Computed values

compound  symmetry  theory  ΔE_f [eV/atom]  experiment
Sr2(CN2)F2  P-3m1  r²SCAN+rVV10  -2.41  -
Pb4SF6  R-3m  r²SCAN+rVV10  -2.21  -
MgB4  Pnma  r2SCAN  -0.18  formation enthalpy = -71.93 kJ/mol (calorimetry)
Al₃₀HfMnO₄₈  P1, no. 1  r2SCAN  -3.17  -
O₆Sr₅  C2/m, no. 12  HSEsol  -2.60  -
InSe₃Si  P3̄1m, no. 162  r²SCAN+rVV10  -0.62  -
GaGeHf₂  Pmma, no. 51  r2SCAN  -0.66  -
Cd₃Li₂S₄  P4₂/nmc, no. 137  r²SCAN+rVV10  -1.00  -
AlCl₅Cs₂CuF  P1̄, no. 2  HSE06  -1.96  -
N₂TiW  P6̄m2, no. 187  r2SCAN  -1.16  -
lanthanum orthotellurate (La₂TeO₆)  P1, no. 1  r2SCAN  -2.72  -
Ta5C4N  R-3m  r2SCAN  -0.76  -